Computed values

When tetragonal ordered Hf$_{0.25}$Zr$_{0.75}$S$_{2}$ (P$\bar{4}$m2) is calculated with MACE-MPA-0+D3(BJ) (machine-learned potential), the volume per atom is 20.2 Å3/atom.
We ran HSE on monoclinic Mn-Fe compound MnFe$_{6}$ (C2/m) (+1% uniaxial strain along [010]) (remark: not the ground state; doubtful: it relaxed to a cell whose proportions differ from the given one's by over 8%) and found that its volume per atom is 13.4 Å3/atom.
We ran EAM (force field) on WCu5 (P-62m) and found that its volume per atom is 12.4 Å3/atom.
We ran SevenNet-0 (machine-learned potential) on tetragonal O1 S1 Sb1 (I4/mmm) (at 4 GPa) and found that its volume per atom is 16.8 Å3/atom.
We ran CHGNet 0.3.0 (machine-learned potential) on cubic SrSnO3 (Pm-3m) (-1.5% biaxial strain in the (111) plane) and found that its volume per atom is 13.7 Å3/atom. When unstrained SrSnO3 (Pnma) is measured, the volume is 13.13 Å³/atom (diffraction).
When Mg3LaHf2 (P4/mmm) is calculated with HSE (remark: doubtful: it relaxed to a cell whose proportions differ from the given one's by over 8%), the volume per atom is 24.3 Å3/atom.
We ran MACE-MPA-0 (machine-learned potential) on HfTiNb2Si4 (Pmmm) and found that its volume per atom is 15.9 Å3/atom.
When tetragonal Fe-Co compound Fe$_{4}$Co$_{5}$ (I4/mmm) is calculated with GAM, the volume per atom is 11.7 Å3/atom.
When tetragonal chromium silicide Cr$_{7}$Si (I4/mmm) is calculated with r²SCAN, the volume per atom is 11.2 Å3/atom.
We ran GGA-PBEsol on VNiSi3 (Cmmm) and found that its volume per atom is 13.7 Å3/atom.
We ran MACE-MPA-0 (machine-learned potential) on B20 MnGe and found that its volume per atom is 13.4 Å3/atom.
We ran LDA on tetragonal C1 Ge1 Si1 (I4$_{1}$md) and found that its volume per atom is 13.9 Å3/atom.
We ran HSE on monoclinic thallium yttrium bismuth sulfide Tl$_{2}$YBiS$_{4}$ (P2/m) and found that its volume per atom is 26.8 Å3/atom.
We ran r²SCAN+rVV10 on trigonal S8 Se2 Sn4 W1 (P3m1) and found that its volume per atom is 22.6 Å3/atom.
When tetragonal Ag2 Li1 Sb1 Te4 (I$\bar{4}$2m) is calculated with GGA-PBEsol, the volume per atom is 32.2 Å3/atom.
When trigonal ordered Mg$_{0.5}$Hg$_{0.5}$S (P3m1) (at 2 GPa) is calculated with LDA, the volume per atom is 22.9 Å3/atom.
When cubic Cl4 Si1 (I$\bar{4}$3m) is calculated with r²SCAN+D3(BJ), the volume per atom is 32.9 Å3/atom.
When Li3PrBi2 (P-3m1) is calculated with GGA-PBEsol, the volume per atom is 23.0 Å3/atom. When Li3PrBi2 (P-3m1) is measured, the volume is 23.38 Å³/atom (200 K, diffraction).
We ran r²SCAN+D3(BJ) on orthorhombic Cu1 F1 O1 (Pna2$_{1}$) and found that its volume per atom is 10.8 Å3/atom.
When trigonal In1 Si1 Te3 (P$\bar{3}$1m) (+1% biaxial strain in the (0001) plane) is calculated with SevenNet-l3i5+D3(BJ) (machine-learned potential), the volume per atom is 31.1 Å3/atom.
We ran EAM (force field) on Co6NiPd (Pm) (Pm order with 67% unlike pairs) and found that its volume per atom is 11.6 Å3/atom.
When tetragonal Ni-Au-In compound Ni$_{2}$AuIn (P4/mmm) is calculated with MACE-MPA-0 (machine-learned potential), the volume per atom is 14.9 Å3/atom.
When BeCd4S5 (R3m) is calculated with GGA-PBEsol, the volume per atom is 22.7 Å3/atom.
When trigonal Hg4 S1 Se5 Zn2 (P3m1) is calculated with GGA-PBEsol, the volume per atom is 26.2 Å3/atom.
When orthorhombic Co-Ag-Al compound CoAg$_{2}$Al$_{2}$ (Imm2) is calculated with PET-OMat-S (machine-learned potential), the volume per atom is 15.3 Å3/atom.
When Sr2Mg2SiGe (Ima2) is calculated with r²SCAN, the volume per atom is 26.0 Å3/atom.
When Hf3Te (I-4) is calculated with PET-OMAD-S (machine-learned potential), the volume per atom is 21.6 Å3/atom.
We ran rev-vdW-DF2 on orthorhombic tin sulfide SnS (Amm2) and found that its volume per atom is 25.8 Å3/atom. In experiments on SnS (Pnma), the volume is 24.31 Å³/atom (diffraction).
We ran AM05 on monoclinic As4 B1 In3 (Cm) and found that its volume per atom is 24.1 Å3/atom.
When trigonal thallium selenide Tl$_{2}$Se (P$\bar{3}$m1) is calculated with MS2, the volume per atom is 30.5 Å3/atom.
We ran GGA-PBEsol on rhombohedral Ni-Ag-Cu-Al compound Ni$_{3}$AgCu$_{2}$Al$_{2}$ (R3m) and found that its volume per atom is 12.2 Å3/atom.
When orthorhombic Co-Ga compound Co$_{5}$Ga$_{6}$ (Immm) (-1% uniaxial strain along [100]) is calculated with r²SCAN, the volume per atom is 12.2 Å3/atom.